Simulation summary

At the DFT-PBEsol level, In₃AlPSb₃ [R3m, No. 160] shows a shear modulus (Hill average) of 23.51 GPa, a Young's modulus (Hill average) of 60.85 GPa, an elastic constant C11 of 84.14 GPa, an elastic constant C12 of 33.74 GPa, an elastic constant C13 of 28.30 GPa and an elastic constant C33 of 94.16 GPa.
At the LDA (VWN) level, MgScAuCu [F-43m, No. 216] (on the lattice of MgScIrCu) shows a density of states within about 0.2 eV of the Fermi level of 0.540 states/eV per atom and a mean Fermi velocity of 5.994 10⁵ m/s.
According to DFT-PBEsol, 4H-germanium (+3.6% biaxial strain in the (11-20) plane) has a volume of 24.1 Å³/atom. Experiment gives unstrained Ge (Fd-3m) a volume of 22.64 Å³/atom (298 K, diffraction).
According to WC, Hf₄N₄SO [Cmmm, No. 65] has a computed band gap of 1.41 eV.